Experimentally, unstrained IrO2 (P42/mnm) has a volume of 10.68 Å³/atom (diffraction). SCAN gives IrO2 in P42/mnm (+2% uniaxial strain along [001]) a cell volume per atom of 11 Å3/atom. GGA-PBEsol predicts that CrNb₂CN₂ in Imm2 has a cell volume per atom of 10 Å3/atom.